- Ta<sub>2</sub>W<sub>4</sub>Mo intermetallic [Cm, No. 8], neutral Mo-on-Ta antisite defect (next to 1 Mo, 2 Ta and 5 W), 28-site supercell, all Δμ = 0 relative to the elemental phases: DFT-HSE06 (remark: doubtful: it includes the strain energy of another functional's geometry) defect formation energy 0.05 eV
- LaPtSi (lanthanum platinum silicide) [Fdd2, No. 43]: BEEF-vdW DOS near E<sub>F</sub> (about ±0.4 eV) 0.665 states/eV per atom
- Mg3Y3PdCuGa [P-6]: DFT (LDA) DOS near E<sub>F</sub> (about ±0.4 eV) 0.743 states/eV per atom
- TiCoNiCu intermetallic [P4mm, No. 99]: PBEsol+SOC total magnetic moment per atom 0.04 μ_B/atom
- Y<sub>4</sub>AsTe<sub>3</sub> (100) surface [I4/mmm, No. 139], thickness t = 12.0 Å: N12 DOS near E<sub>F</sub> (about ±0.2 eV) 0.542 states/eV per atom
- InAu3Sn3 [R-3]: DFT-r2SCAN a 8.091 Å, lattice parameter c 18.52 Å, mass per unit volume 10.07 g/cm³, ⟨d<sub>NN</sub>⟩ 2.783 Å, minimum distance between any two atoms 2.762 Å
- LaPtAs (lanthanum platinum arsenide) [P-6m2, No. 187]: DFT-PBEsol (remark: without LO-TO splitting) highest Γ-point phonon frequency 204 cm^-1
- Fe<sub>3</sub>PtNi<sub>2</sub> intermetallic [Pmma, No. 51], (100) face, thickness t = 5.5 Å: BEEF-vdW (remark: doubtful: it includes the strain energy of another functional's geometry) specific surface energy 2.20 J m-2
- LiInI<sub>4</sub>O<sub>12</sub>, substitutional Ti impurity at the I site (site 2 of 2) in a sheet, 1 of 8 replaced: HISS (remark: doubtful) ionization potential (IP) 8.34 eV
- HgBi<sub>2</sub> intermetallic [P-3m1, No. 164], (10-11) face, thickness t = 9.4 Å: DFT-HSE06 calculated bandgap 0.00 eV
- V<sub>4</sub>Rh intermetallic [C2/m, No. 12]: r2SCAN+SOC (remark: doubtful: it includes the strain energy of another functional's geometry) formation energy per atom -0.25 eV/atom
- Co<sub>5</sub>Ni<sub>4</sub> intermetallic [I4/mmm, No. 139], neutral Co vacancy (next to 8 Co and 4 Ni), Co-rich limit, 27-atom supercell: DFT-r2SCAN defect formation energy 1.73 eV
- TaW intermetallic [P-1, No. 2], neutral W vacancy (site 3 of 4), 32-site supercell: DFT-HSE06 DOS near E<sub>F</sub> (about ±0.4 eV) 0.634 states/eV per atom
- AgP<sub>2</sub>BiSe<sub>6</sub> [R-3, No. 148], freestanding sheet, 2L: HSE06@PBE calculated E<sub>g</sub> (direct) 2.442 eV [measured: AgP2BiSe6 (R-3): smallest direct gap = 1.67 eV (at 20 K, by thermoreflectance, on a thin flake)]
- CoAl<sub>4</sub> intermetallic [I4/mmm, No. 139]: DFT-r2SCAN DOS near E<sub>F</sub> (about ±0.4 eV) 0.407 states/eV per atom
- TiAgCuAl intermetallic [P4mm, No. 99], neutral Al vacancy, 32-site supercell, all Δμ = 0 relative to the elemental phases: DFT-PBEsol (remark: doubtful) defect formation energy 2.77 eV
- Cu<sub>2</sub>MnGeS<sub>4</sub> [Fmm2, No. 42]: WC calculated bandgap 0.00 eV [measured: Cu2MnGeS4 (Pmn21): band gap = 1.9 eV]
- LaNbO4 [I41/a]: DFT-HSE06 cell volume per atom 14.1 Å³ per atom [measured: LaNbO4 (C2/c): volume = 13.85 Å³/atom (diffraction)]
- La<sub>3</sub>Ir<sub>8</sub>In intermetallic [R3m, No. 160], substitutional Sn impurity at the In site, 1 of 4 replaced: DFT-r2SCAN a 5.431 Å, lattice parameter c 26.37 Å, average of the 16 shortest interatomic distances from the doping site 3.228 Å, change in average atomic volume 0.337 %
- TaGe (tantalum germanide) [P2<sub>1</sub>3, No. 198], substitutional As impurity at the Ge site, 1 of 16 replaced: MACE-MPA-0 (machine-learned potential) ΔE<sub>sub</sub> -0.31 eV
- Sr<sub>2</sub>Pt<sub>3</sub>Sn intermetallic [R-3m, No. 166], neutral Sr vacancy, 24-site supercell, all Δμ = 0 relative to the elemental phases: DFT-HSE06 (remark: doubtful: it includes the strain energy of another functional's geometry) defect formation energy 1.39 eV
- CdIrAl<sub>2</sub> intermetallic [Cmcm, No. 63]: PET-MAD-S 1.6 (machine-learned potential) G<sub>VRH</sub> 38.01 GPa, polycrystalline Young's modulus (Hill) 101.6 GPa, highest Γ-point phonon frequency of the simulation cell 355.8 cm^-1, ν<sub>H</sub> 0.336, longitudinal acoustic velocity (polycrystalline average) 4.219 km s⁻¹, polycrystalline shear wave velocity 2.096 km s⁻¹
- Ca<sub>2</sub>Cu<sub>2</sub>Ga intermetallic [C2/c, No. 15], (010) face, thickness t = 8.3 Å: DFT-PBEsol electron work function 3.12 eV
- Rh<sub>5</sub>PdSe<sub>8</sub> (rhodium palladium selenide) [F222, No. 22]: OFR2 DOS near E<sub>F</sub> (about ±0.4 eV) 0.535 states/eV per atom
- SrNiH<sub>6</sub> (strontium nickel hydride) [R-3m, No. 166], (11-20) face, thickness t = 11.6 Å: DFT-r2SCAN specific surface energy 0.65 J m-2
- TaAsO<sub>5</sub> (100) surface [P4/n, No. 85], thickness t = 10.0 Å: DFT-PBEsol calculated E<sub>g</sub> (direct) 2.451 eV
- BeCdSe<sub>2</sub> (beryllium cadmium selenide) [Pmn2<sub>1</sub>, No. 31], (100) face, thickness t = 9.7 Å: r2SCAN+SOC ionization potential (IP) 6.04 eV
- C15 TiCo<sub>2</sub> [Fd-3m, No. 227], substitutional Fe impurity at the Co site, 1 of 16 replaced: optB88-vdW DOS near E<sub>F</sub> (about ±0.4 eV) 1.397 states/eV per atom, spin polarization ratio near the Fermi energy -1.83 %, largest local magnetic moment (spin contribution) 0.559 μB
- La6InGe2 [P-62m]: mBEEF calculated bandgap 0.00 eV
- Ag<sub>7</sub>Cu<sub>2</sub> intermetallic [R-3, No. 148], neutral interstitial Cu, 36-site supercell: DFT (LDA) (remark: doubtful) DOS near E<sub>F</sub> (about ±0.4 eV) 0.247 states/eV per atom
- Ag<sub>2</sub>ClF<sub>2</sub> (001) surface [Fddd, No. 70], thickness t = 4.7 Å: DFT-HSE06 electron work function 6.96 eV
- CdSb2 [P-3m1]: DFT-PBEsol DOS near E<sub>F</sub> (about ±0.4 eV) 0.449 states/eV per atom